* Ga8SiO14 (space group Pmc21): an independent-particle absorption spectrum (r²SCAN, shifted to HSE06's gap) computed height of the onset of absorption above the band gap 0.45 eV, birefringence at 589 nm 0.025, refractive index at 589 nm 1.75
* CaCd₂Se₃ (space group Imm2, #44): r²SCAN+rVV10 shear modulus 8 GPa, Young's modulus 23 GPa
* Ba₂PbCeO₆ (space group R3̄, #148): r²SCAN+rVV10 energy of formation -2.8 eV per atom
* Ni₅Os₂(100) surface (space group C2/c, #15), non-spin-polarized: r2SCAN surface energy 2.6 J/m²
* Ba₃V₂O₇ (space group I4/mmm, #139): r2SCAN (remark: the magnetic order is undecided) net moment 0.2 μB per atom
* Ge(OH)Cl (space group C2/m, #12): r²SCAN+rVV10 density 3.38 g/cm³, energy above competing phases 96 meV/atom, cohesive energy 3.67 eV/atom
* HgCd₂S₃ (space group Imm2, #44): a model fitted to full electron-phonon transport (PBEsol, on bands fitted to HSE06's) best power factor with electrons, as a mean over directions, by a model fitted to full matrix elements 4.6 μW/(cm K²)
* Ba₂Nb₂O₇ (space group Cmcm, #63): r²SCANh electronic permittivity 4.44, lowest optical vibration at Γ -97 cm⁻¹, highest vibration at Γ, with the longitudinal shift 885 cm⁻¹
* pseudobrookite ferric titanate: r²SCAN+U with the gap of HSE06, with independent particles film's extinction coefficient k at 365 nm 0.00, film's refractive index n at 365 nm 2.65
* Ba₂GeSe₂S₂ (space group Ama2, #40): r²SCAN+rVV10 computed least direct gap 2.75 eV
* BiMn₂O₂(PO₄) (space group Pnma, #62): r²SCAN+U bulk modulus 93 GPa
* chalcopyrite silver aluminium selenide: HSEsol volume 24 Å³ per atom [expt.: volume = 23.83 Å³/atom (diffraction)]
* copper metavanadate (space group P1̄, #2): r²SCAN+U density 3.93 g/cm³, energy above competing phases -6 meV/atom
* BaSr₄Ti₅O₁₅ (space group P4/mmm, #123): HSE06 energy of formation -3.3 eV per atom
* Th₂HfB₆C₃ (space group P6/mmm, #191): Eliashberg theory (on r²SCAN's linear response, with PBEsol's spin-orbit correction) Sommerfeld coefficient γ in r2SCAN, with any correction for spin-orbit coupling 10.38 mJ/(mol K²), superconducting temperature by anisotropic Eliashberg theory in r2SCAN, with any correction for spin-orbit coupling 0.5 K, electron-phonon coupling λ 0.39, superconducting temperature by isotropic Eliashberg theory in r2SCAN, with any correction for spin-orbit coupling 0.4 K, London penetration depth without defects in r2SCAN, with any correction for spin-orbit coupling 69 nm, coherence length without defects in r2SCAN, with any correction for spin-orbit coupling 1020 nm
* Zn5TeSe4 (space group I-4m2), (100) surface: r²SCAN+rVV10 surface energy 0.5 J/m²